Li3Lu2ScTe6 (P-31m) | DD-RSH-CAM | calculated band gap 1.69 eV
SrCd2O3 (P-3m1) | optPBE-vdW | calculated band gap 0.87 eV
MgAgZn4Al6 (C2/m) | AM05 | calculated band gap 0.00 eV
Mg2Bi3As (C2) | RS-DDH | calculated band gap 0.41 eV
ordered Hg0.75Cd0.25S (P-43m) | r2SCAN | calculated band gap 0.21 eV
Ba2TiS2Te2 (I4/mmm), with the lattice vectors of Ba2ZrS2Te2 | LDA | calculated band gap 0.00 eV
Mg2SnS3O (Cm) | PBEsol | calculated band gap 0.32 eV
tin dibromide (SnBr2) (C2/m), at 8 gigapascals | sX-LDA | calculated band gap 1.22 eV [lab value: SnBr2 (Pnma) at ambient pressure: band gap = 3.5 eV (single crystal, 300 K, optical absorption)]
Al7As2Sb5 (R3m), +2% [11-20] uniaxial strain, lateral dimensions fixed | HSE06 | calculated band gap 0.97 eV
tungsten(IV) telluride (WTe2) (R3m) | DD-r2SCANH+SOC | calculated band gap 1.03 eV [lab value: WTe2 (1T' monolayer, Pmn21): band gap = 0.06 eV (monolayer, film, ARPES)]
PtAuIn (Imma) | HSE06 | calculated band gap 0.00 eV
Ti2CuAg3 (P-6m2), biaxially strained by -0.75% in the (11-20) plane | HSE03 | calculated band gap 0.00 eV
CdTiSeO6 (P312) | LDA | calculated band gap 1.30 eV
Sc2AlN3 (Immm), +1.2% [010] uniaxial strain | HSE06 | calculated band gap 1.59 eV
CaZrSe2 (P6_3/mmc) | r2SCAN | calculated band gap 0.15 eV
SnSi2 (Imma), at 2 gigapascals | PBEsol | calculated band gap 0.00 eV
Ca3MgN (Pm-3m) | HSE12+SOC | calculated band gap 0.00 eV
K4Ca2Cd2BiSb3 (Fmm2) | PBEsol | calculated band gap 0.61 eV
ordered WSi0.75Ge0.25 (C2/m) | HSE06 | calculated band gap 0.00 eV
Y3PtZn3Si2 (P-62m) | r2SCAN | calculated band gap 0.00 eV
SrPbSn2O6 (R3), -0.8% [0001] uniaxial strain | HSE06 | calculated band gap 3.63 eV
Zr8Si3Ge (P422) | r2SCAN | calculated band gap 0.00 eV
Zr6Sn2O (P-3m1) | v2-sregTM | calculated band gap 0.00 eV
Hf2ZrS5Se (Cm) | HSE06+D3(BJ) | calculated band gap 1.36 eV